{"compound": "CsIO3", "space_group": "Pmn2_1", "method": "DD-r2SCANH with spin-orbit coupling", "calculated band gap Eg [eV]": 5.19, "experimental value": "CsIO3 (R3m): band gap = 4.2 eV (powder)"}
{"compound": "PaNaXe2Cl6", "space_group": "Fm-3m", "method": "r2SCAN+rVV10", "G [GPa]": 5.6, "elastic modulus (E) [GPa]": 14.7}
{"compound": "Bi-2201 (CuBi2Sr2O6)", "space_group": "I4/mmm", "method": "r2SCAN, from the optical spectrum", "plasma frequency ωp of the free electrons [eV]": 2.93}
{"compound": "ZrInS2", "space_group": "R3m", "method": "r²SCAN", "frequency of the lowest-lying optic mode at the zone centre [cm-1]": -23, "frequency of the highest optical mode at q = 0 neglecting LO–TO splitting [cm-1]": 341}
{"compound": "MnAs2", "space_group": "Pnnm", "method": "r²SCAN", "magnetization M [Bohr magnetons per atom]": 0.00}
{"compound": "CsNaAu", "space_group": "Cmcm", "method": "r²SCAN", "calculated band gap Eg [eV]": 0.00}
{"compound": "In5LiTe8", "space_group": "P-42m", "method": "r2SCAN+rVV10", "formation energy per atom [eV per atom]": -0.51}
{"compound": "In3I2Cl", "space_group": "Cmcm", "method": "r2SCAN+rVV10", "calculated band gap Eg [eV]": 0.78}